We ran PBEsol on AlB2-type NbB2 in P6/mmm (uniaxial strain ∥ [0001]: -1%) and found that its DOS within ~0.2 eV of EF is 0.324 states/eV per atom, its average Fermi velocity is 8.347 10⁵ m/s, its orientationally averaged unscreened plasma frequency is 8.492 eV, its intraband plasma frequency ωp (E ∥ ab) is 8.305 eV, its unscreened plasma frequency along c is 8.853 eV and its directionally averaged resistivity–mean free path product is 6.128 10⁻¹⁶ Ω m².
When Ba2CuO2Cl in R-3m (+1% uniaxial strain along [0001]) is calculated with PBEsol, the lowest optical phonon frequency at Γ (imaginary shown as negative) is 43.66 cm^-1, the average lattice thermal conductivity at room temperature is 3.013 W/mK, the lattice contribution to the thermal conductivity normal to the c axis at room temperature is 3.288 W/mK, the lattice thermal conductivity κL along c at room temperature is 2.461 W/mK and the isotopically pure lattice thermal conductivity κ_pure at room temperature, averaged over x, y and z is 3.029 W/mK.
We ran PET-OMAD-S (machine-learned potential) on zinc-blende CdSe in F-43m (-0.5% biaxial strain in the (001) plane) and found that its mean atomic volume is 28.1 Å³ per atom. When unstrained CdSe (P63mc) is measured, the volume is 28.05 Å³/atom (diffraction).
We ran PBEsol on marcasite FeS2 (uniaxial strain ∥ [001]: +3%) and found that its lattice constant a is 4.323 angstrom, its b is 5.327 angstrom, its unit cell dimension c is 3.447 angstrom, its calculated density is 5.020 g cm⁻³, its average nearest-neighbour interatomic distance is 2.192 angstrom and its minimum first-shell coordination distance d_min of Fe is 2.192 angstrom. In experiments on FeS2 (marcasite, Pnnm), a = 4.447, b = 5.429, c = 3.385 Å (single crystal, 160 K, Pnnm setting, single-crystal X-ray diffraction, on the paper's own axes). In experiments on unstrained FeS2 (marcasite, Pnnm), the density is 4.89 g/cm³ (from specific gravity).
We ran PET-OMat-S (machine-learned potential) on hexagonal NbWCo6 in P-6m2 and found that its mean atomic volume is 11.8 Å³ per atom.
We ran PBEsol on tetragonal HfZr2CN2 in I4mm and found that its lattice constant a is 3.227 angstrom, its unit cell dimension c is 13.79 angstrom, its calculated density is 9.276 g cm⁻³ and its average nearest-neighbour interatomic distance is 2.267 angstrom.
When cubic Li4IBr3 in Pm-3m is calculated with PBEsol (remark: doubtful), the εs is 19.7.
We ran PBEsol on cubic GaB3As4 in P-43m and found that its calculated density is 5.306 g cm⁻³, its average nearest-neighbour interatomic distance is 2.150 angstrom, its lattice constant a is 5.010 angstrom, its mean Ga–neighbor distance (4 nearest neighbors) is 2.311 angstrom and its mean B–neighbor distance (4 nearest neighbors) is 2.126 angstrom.
We ran GFN1-xTB (tight binding) on orthorhombic B3P2N in Imm2 and found that its bulk modulus B0 is 208 GPa.
When rhombohedral Al2AsP in R-3m is calculated with PBE, the bulk modulus B0 is 91 GPa.
We ran PBE on rock-salt ScAs in Fm-3m and found that its bulk modulus B0 is 86 GPa.
When Rb2ICl in P4/mmm is calculated with PET-OMAD-S (machine-learned potential), the mean atomic volume is 42.7 Å³ per atom.
When hexagonal CaPt5 in P6/mmm is calculated with PET-OMAD-S (machine-learned potential), the stiffness matrix element C44 is 84.88 GPa, the ν (Hill average) is 0.301, the longitudinal acoustic velocity (polycrystalline average) is 4.353 km/s, the vt (polycrystal) is 2.321 km/s and the Debye temperature (elastic) is 295.7 K.
We ran WC on ThCr2Si2-type BaRh2As2 in I4/mmm and found that its DOS within ~0.2 eV of EF is 0.697 states/eV per atom.
When CdTe (under an applied pressure of 1 GPa) is calculated with PW91, the me* is 0.06 mₑ. Measurements on CdTe (F-43m) at ambient pressure find an electron mass of 0.11 m_e (298 K).
We ran SCAN on auricupride (AuCu3) (under an applied pressure of 12 GPa) and found that its DOS within ~0.2 eV of EF is 0.247 states/eV per atom.
When tetragonal Hg4SeTe3 in P-4m2 is calculated with PBEsol, the polycrystalline shear modulus in the Voigt-Reuss-Hill approximation is 13.82 GPa, the VRH-averaged elastic modulus E is 37.53 GPa, the stiffness matrix element C11 is 67.84 GPa, the stiffness matrix element C12 is 26.15 GPa, the stiffness matrix element C13 is 38.63 GPa and the stiffness matrix element C33 is 53.44 GPa.
When ScInAlN3 in P3m1 (+3% uniaxial strain along [0001], other dimensions held) is calculated with PBEsol, the E(ε) − E(0) is 12.45 meV/atom and the uniaxial stress (+ tensile, − compressive) is 12.65 GPa.
When rock-salt HfC in Fm-3m is calculated with PBE, the DOS within ~0.2 eV of EF is 0.141 states/eV per atom, the orientationally averaged unscreened plasma frequency is 3.541 eV and the directionally averaged resistivity–mean free path product is 27.43 10⁻¹⁶ Ω m².
We ran Vashishta (force field) on InP ((001)-plane biaxial strain: +1.5%) and found that its mean atomic volume is 25.6 Å³ per atom. Measurements on unstrained InP (F-43m) find a volume of 25.03 Å³/atom (diffraction).
We ran r2SCAN on cubic Ca3SiN in Pm-3m and found that its calculated band-gap energy is 0.00 eV.
We ran PET-OMAD-S (machine-learned potential) on pyrite-type FeTe2 in Pa-3 and found that its polycrystalline shear modulus in the Voigt-Reuss-Hill approximation is 78.04 GPa, its VRH-averaged elastic modulus E is 189.1 GPa, its stiffness matrix element C11 is 228.0 GPa, its stiffness matrix element C12 is 49.80 GPa, its stiffness matrix element C44 is 71.43 GPa and its ν (Hill average) is 0.211.
We ran PBEsol on tetragonal TiAg in P4/nmm and found that its phonon-induced electrical resistivity parallel to the basal plane at room temperature is 13.57 μΩ·cm, its c-axis ρe-ph at room temperature is 23.06 μΩ·cm, its total EPC strength λ is 0.233 and its electron mean free path λ (300 K) is 8.547 nm.
When ZnSe (under an applied pressure of 2 GPa) is calculated with PET-OMat-S (machine-learned potential), the average lattice thermal conductivity at room temperature is 18.55 W/mK and the isotopically pure lattice thermal conductivity κ_pure at room temperature, averaged over x, y and z is 19.54 W/mK. Experiment gives ZnSe (F-43m) at ambient pressure a thermal conductivity of 18 W/(m K) (polycrystal, CVD).